Computed values

| crystal | symmetry | case | functional | remark | result | expt. |
|---|---|---|---|---|---|---|
| trigonal Pb2Ag5O6 | P-31m, trigonal | substitutional sodium impurity at the silver site (Na_Ag) (3-fold site), 1 in 10 | PET-MAD-S 1.6 (machine-learned potential) | - | substitution energy -2.27 eV | - |
| tetragonal Sc2PBr3 | P4/mmm, tetragonal | - | PBE+rVV10L | - | density of states within about 0.4 eV of the Fermi energy 0.337 states/eV per atom | - |
| Hf3ZrN4 | Pm-3m | C substituting for N (next to 6 Hf), 1 in 16 | PBEsol | - | density of states within about 0.4 eV of the Fermi energy 0.293 states/eV per atom | - |
| monoclinic PtTiSe2Te2 | Cm, monoclinic | 2D sheet, 1 layer | LDA | doubtful | CBM depth below vacuum 4.81 eV | - |
| Mg2Zn3S5 | Cm | neutral Mg-on-Zn antisite (site 3 of 3), 30-atom cell, from the pure elements | LAK | doubtful: it includes the strain energy of another functional's geometry | energy of formation -1.11 eV | - |
| trigonal AlGaInAs3 | P3m1, trigonal | - | HSE06@PBE | - | computed band-gap energy 0.87 eV | - |
| orthorhombic PtHfSi(001) | Pnma, orthorhombic | 18.7 Å film | optB86b-vdW | - | work function Φ 4.37 eV | - |
| rhombohedral CsICl2(11-20) | R-3m, rhombohedral | 9.0 Å film | LDA | - | CBM depth below vacuum 3.82 eV | - |
| monoclinic PdRuGe2(100) | P21, monoclinic | 14.7 Å film | PBE | - | density of states within about 0.2 eV of the Fermi energy 0.335 states/eV per atom | - |
| hexagonal Ga2La | P6/mmm, hexagonal | - | LDA | - | density of states within about 0.2 eV of the Fermi energy 0.563 states/eV per atom; mean carrier speed at the Fermi energy 4.440 10⁵ m/s | - |
| GaAs | - | (10-10) film, about 10 Å thick | HSE06@PBE | - | computed band-gap energy 1.63 eV | - |
| tetragonal CuRuTi2(110) | P4/mmm, tetragonal | 4.3 Å film | rev-vdW-DF2 | - | density of states within about 0.2 eV of the Fermi energy 1.083 states/eV per atom | - |
| monoclinic Bi2In2Ni3(001) | C2/m, monoclinic | 15.6 Å film | PBE | - | work function Φ 4.16 eV | - |
| monoclinic SiO2(010) | Cc, monoclinic | 12.8 Å film | WC | doubtful: it includes the strain energy of another functional's geometry | surface energy γ 1.82 J/m^2 | SiO2 (phase not stated): mean surface energy = 0.287 J/m² |
| rock-salt HfN | - | - | PBEsol | - | unit-cell parameter a 4.502 Å | a = 4.52 Å (experimental value quoted from Structure Reports) |
| trigonal WSSe | P-3m1, trigonal | - | PBE+D3(BJ) | - | computed minimum direct energy gap 1.713 eV | WSSe (alloy, P63/mmc): optical gap = 1.77 eV (1 layer, micro-photoluminescence peak) |
| Ga2Al2P3As | Cm | (010) surface, 3.9 Å film | WC | doubtful: it includes the strain energy of another functional's geometry | surface energy γ 0.71 J/m^2 | - |
| tetragonal MoBiN3 | P4mm, tetragonal | 2D sheet, 2 layers | rev-vdW-DF2 | - | density of states within about 0.2 eV of the Fermi energy 0.419 states/eV per atom | - |
| monoclinic WCrTa2N4 | Pm, monoclinic | - | PBEsol | - | D_calc 13.60 g/cm3; average nearest-neighbor distance 2.132 Å; W–neighbour distance averaged over the 6 closest atoms 2.141 Å; Cr–neighbour distance averaged over the 6 closest atoms 2.149 Å | - |
| monoclinic PbSi5C6 | Cm, monoclinic | substitutional gallium impurity at the silicon site (Ga_Si) (site 3 of 5), 1 in 10 | LDA | doubtful: it includes the strain energy of another functional's geometry | substitution energy 1.98 eV | - |
| HfSSe | C2/m | sheet, 2 layers | PBE+D3(BJ) | - | E_vac − E_VBM 5.67 eV | - |
| monoclinic Nb4CN3 | Cm, monoclinic | - | SCAN | - | density of states within about 0.4 eV of the Fermi energy 0.343 states/eV per atom | - |
| monoclinic TiZrGe2Si2 | C2, monoclinic | - | MS2 | - | density of states within about 0.4 eV of the Fermi energy 0.352 states/eV per atom | - |
| orthorhombic Al2PAs | Pmn21, orthorhombic | - | PET-OMAD-S (machine-learned potential) | - | E_form -0.50 eV atom⁻¹ | - |
| hexagonal AgLaO2(11-20) | P63/mmc, hexagonal | 9.6 Å film | PBE+D3(BJ) | doubtful: it includes the strain energy of another functional's geometry | surface energy γ 1.01 J/m^2 | - |
| Be3ZnS2Se2 | R3m | (11-20) surface, 7.2 Å film | HSE06 | - | computed minimum direct energy gap 3.965 eV | - |
| Zr2CS MAX phase | P63/mmc | Se substituting for S, 1 in 8 | revTPSS | doubtful: it includes the strain energy of another functional's geometry | substitution energy 0.67 eV | - |
| NbSe2 | - | neutral antisite selenium on the niobium sublattice (Se_Nb) in a sheet, 36-atom cell | PBE | - | work function Φ 5.04 eV | - |
| Ni3S2 | R32 | (10-11) surface, 8.1 Å film | r2SCAN+rVV10 | - | work function Φ 4.71 eV | - |
| sphalerite (ZnS) | - | (110) surface plane, 15.4 Å film | HSE06@PBE | - | E_vac − E_VBM 6.90 eV | ionisation energy = 7.5 eV ((110) face, photoemission) |
| tetragonal HfSi4C5 | I-4, tetragonal | - | r2SCAN+rVV10 | - | computed widest band gap in the vicinity of the Fermi level 2.087 eV; computed gap between the highest occupied and lowest unoccupied levels 2.087 eV | - |
| L12 Pt3Ti(111) | - | 9.0 Å film | PBEsol | - | average nearest-neighbor distance 2.626 Å; distance between the top and bottom atomic planes of the slab 6.753 Å; shortest interatomic contact 2.587 Å | - |